DFT results

Ge2 Si1 Sn1 (Cm, monoclinic), (001)-plane biaxial strain: +1%; PBE0; theoretical band gap 1.3 eV
Bi1 Pb2 S6 Sb1 (C2/m, monoclinic); r2SCAN+rVV10; theoretical band gap 0.0 eV
O6 Pb1 Sr1 Zr2 (I-42m, tetragonal), (001)-plane biaxial strain: +1.5%; HSE03; theoretical band gap 4.3 eV
Ba1 Nb1 Pt4 (F-43m, cubic), lattice parameters set to BaZrPt4 values; PBEsol; theoretical band gap 0.0 eV
As4 Ba1 Ca1 Mg4 (P2/m, monoclinic); HSE06@PBE; theoretical band gap 1.8 eV
Na3 O3 Sb1 (I-43m, cubic), at 9 GPa; LAK; theoretical band gap 3.5 eV
cubic K3Sb (Fm-3m), at 4 GPa; HSE06@PBE; theoretical band gap 2.6 eV; vs expt.: K3Sb (cubic, Fm-3m): band gap = 1.4 eV (p-type)
C3 Nb1 Ta2 (P-6m2, hexagonal), -1% axial strain in the [0001] direction; PBEsol; theoretical band gap 0.0 eV
In3 S1 Te2 (P-3m1, trigonal), (0001)-plane biaxial strain: +1.5%; WC; theoretical band gap 0.0 eV
Ti3Nb2N5 (Immm), +1% biaxial strain in the (001) plane; PBE; theoretical band gap 0.0 eV
In1 Sb1 (P4/mmm, tetragonal); optB88-vdW; theoretical band gap 0.0 eV; vs expt.: In1 Sb1 (zincblende, F-43m): band gap = 0.17 eV (300 K)
WMoTe4 (P-3m1), -1% uniaxial strain along [0001]; rev-vdW-DF2; theoretical band gap 0.7 eV
O5 Ta2 (Pmmn, orthorhombic); PBEsol; theoretical band gap 2.3 eV; vs expt.: O5 Ta2 (phase not stated): band gap = 4.2 eV (300 K)
Ge1 Hf5 N8 (Pm, monoclinic); HSE06@PBE; theoretical band gap 2.4 eV
N3 Ta2 Ti1 (I4/mmm, tetragonal); WC; theoretical band gap 0.0 eV
Fe1 Mn6 Ni7 (P4/mmm, tetragonal); WC; theoretical band gap 0.0 eV
AgInAsCl (P3m1), +2% biaxial strain in the (0001) plane; GW (G0W0@PBE); theoretical band gap 0.8 eV
Hf2 N3 V1 (P-3m1, trigonal), lattice parameters set to Hf2ZrN3 values; TPSS; theoretical band gap 0.0 eV
Be3 Hg1 O4 (I-42m, tetragonal); r2SCAN; theoretical band gap 2.1 eV
Ba2 La1 O6 Sb1 (R-3, rhombohedral), (0001)-plane biaxial strain: +2%; GW (G0W0@PBE); theoretical band gap 5.3 eV
Nb1 P1 (P-6m2, hexagonal); PW91+SOC; theoretical band gap 0.0 eV; vs expt.: Nb1 P1 (I41md): band gap = 0 eV (a metal, no gap)
SiGeO4 (Cmmm), on the lattice of TiGeO4; HSE06; theoretical band gap 2.9 eV
Al7 As8 Ga1 (P-4m2, tetragonal), +3% (001) biaxial strain, out-of-plane dimension fixed; HSE06 (remark: doubtful: the step to a band edge, which was taken from another method's bands, may not hold here); theoretical band gap 2.0 eV
In2SeS, sheet; HSE06; theoretical band gap 2.6 eV
Zn4SSe2Te (Pm); HSE06@PBE; theoretical band gap 1.5 eV
Al1 F4 K1 (I-4m2, tetragonal), under +1.5% shear between [100] and [001]; HSE06+D3(BJ)-ATM; theoretical band gap 8.6 eV
La1 O3 Y1 (P-3m1, trigonal); PBE0; theoretical band gap 5.9 eV
I3 Sb1 (P6_3, hexagonal), -3.6% axial strain in the [11-20] direction; HSE06@PBE; theoretical band gap 2.1 eV; vs expt.: unstrained I3 Sb1 (R-3): band gap = 2.2 eV
N3 Ti1 V1 Zr1 (P3m1, trigonal), -0.8% axial strain in the [1-100] direction; MS2; theoretical band gap 0.0 eV
Cu1 Ga1 In4 S8 (F-43m, cubic), (111)-plane biaxial strain: -1%; PBE; theoretical band gap 0.0 eV
Li1 Sb1 Se2 (P3m1, trigonal); r2SCAN; theoretical band gap 0.7 eV
Ge3 Ni4 Si1 (P2_1/m, monoclinic), +1.6% (010) biaxial strain, out-of-plane dimension fixed; LDA; theoretical band gap 0.0 eV